| Compound | Symmetry | System | Theory | Remark | Volume [Å³/atom] | experiment |
|---|---|---|---|---|---|---|
| InTe | P63/mmc | - | SCAN | - | 30.3 | InTe (Fm-3m): volume 29.22 Å³/atom (diffraction) |
| MgPtAl | P63/mmc | - | revTPSS | - | 15.9 | - |
| ordered RuPSe0.5S0.5 | P-1 | 4/4 superlattice | SevenNet-l3i5 (machine-learned potential) | - | 16.0 | - |
| CoPt3Al2 | Cm | - | EAM (force field) | doubtful: it relaxed to a cell whose proportions differ from the given one's by over 8% | 14.4 | - |